| Crystal | Space group | Method | Remark | Enthalpy of formation [eV/atom] | measured |
|---|---|---|---|---|---|
| tetragonal AgGeSeF | P4/nmm, #129 | r2SCAN meta-GGA | - | -0.72 | - |
| tetragonal Rb2SrCdAs2 | P-4m2, #115 | vdW-DF3-opt2 | - | -0.68 | - |
| rhombohedral Sc4Ir2Zn | R-3m, #166 | HSE06 hybrid DFT | doubtful: it includes the strain energy of another functional's geometry | -0.86 | - |
| trigonal Sb2NaTe4 | P3m1, #156 | DFT-LDA | - | -0.10 | - |
| orthorhombic RuZr2N | Immm, #71 | rMS-RPBEl | doubtful: it includes the strain energy of another functional's geometry | -0.55 | - |
| orthorhombic KHg2F5 | Immm, #71 | vdW-DF3-opt2 | doubtful: it includes the strain energy of another functional's geometry | -1.82 | - |
| hexagonal NiAuCu3In | P-6m2, #187 | r2SCAN meta-GGA | - | 0.03 | - |
| orthorhombic Ta2Cd | Fmmm, #69 | RPA@r2SCAN | doubtful: it includes the strain energy of another functional's geometry | 0.12 | - |
| CuInI4 | C2/m | r2SCAN meta-GGA | doubtful: it includes the strain energy of another functional's geometry | -0.59 | - |
| orthorhombic Sc5Bi4Se | Immm, #71 | SCAN | doubtful: it includes the strain energy of another functional's geometry | -0.99 | - |
| Zr2Ag | I4/mmm | SCAN | doubtful: it includes the strain energy of another functional's geometry | -0.15 | - |
| cubic tin monosulfide (SnS) | Pm-3m, #221 | MS2 | - | -0.17 | SnS (Pnma): formation enthalpy = -100 kJ/mol |
| hexagonal Ba3As2N | P-62m, #189 | rMS-RPBEl | - | -0.75 | - |
| hexagonal SrAgAs | P63/mmc, #194 | r2SCAN meta-GGA | - | -0.93 | - |
| trigonal Y2Pd6In | P-3m1, #164 | HSE06 hybrid DFT | - | -0.90 | - |
| cubic Ir7In | Fm-3m, #225 | rSCAN | doubtful: it includes the strain energy of another functional's geometry | 0.01 | - |
| hR24-tungsten triboride | - | PET-OMat-S (machine-learned potential) | - | -0.26 | - |
| Ta4Ni3 | P6/mmm | DFT (PBEsol) | - | -0.23 | - |
| tetragonal Sr4CuAuSb2 | P4/mmm, #123 | PBEsol+D3(BJ) | - | -0.74 | - |
| rhombohedral CuInSn | R-3m, #166 | r2SCAN meta-GGA | doubtful: it includes the strain energy of another functional's geometry | 0.08 | - |
| Ru7Co | R-3m | DFT (PBEsol) | - | 0.44 | - |
| C2H12F6N6Ti | C2/m | SevenNet-0+D3(BJ) (machine-learned potential) | - | -1.22 | - |
| trigonal In6AsN5 | P31m, #157 | r2SCAN meta-GGA | - | -0.06 | - |
| BSc3N4 | Imm2 | PET-MAD-S 1.6 (machine-learned potential) | - | -1.46 | - |
| tetragonal Sr2Pd3ZnGe4 | P-4m2, #115 | r2SCAN meta-GGA | - | -0.64 | - |
| CoAuAl | F-43m | PET-OMat-S (machine-learned potential) | not the ground state | 0.10 | - |
| monoclinic C18H8N4Se2 | C2/m, #12 | HSE06+D3(BJ) | doubtful: it includes the strain energy of another functional's geometry | 0.18 | - |
| Cu2AlGaSSe3 | P1 | r2SCAN meta-GGA | - | -0.71 | - |
| cubic molybdenum dioxide (MoO2) | Fm-3m, #225 | r2SCAN meta-GGA | - | -2.02 | MoO2 (P21/c): formation enthalpy = -588.9 kJ/mol, or -2.035 eV/atom (298 K) |
| orthorhombic cobalt titanate (CoTiO3) | Pnma, #62 | DFT (PBEsol) | - | -2.09 | CoTiO3 (R-3): formation enthalpy = -1208 kJ/mol (298 K, Kubaschewski's thermochemical tables) |
| Sn2SiPTe2 | P-4m2 | HSE06 hybrid DFT | doubtful: it includes the strain energy of another functional's geometry | 0.21 | - |
| Ca2ZnAsSb | Cmc21 | PBEsol+D3 | doubtful: it includes the strain energy of another functional's geometry | -0.92 | - |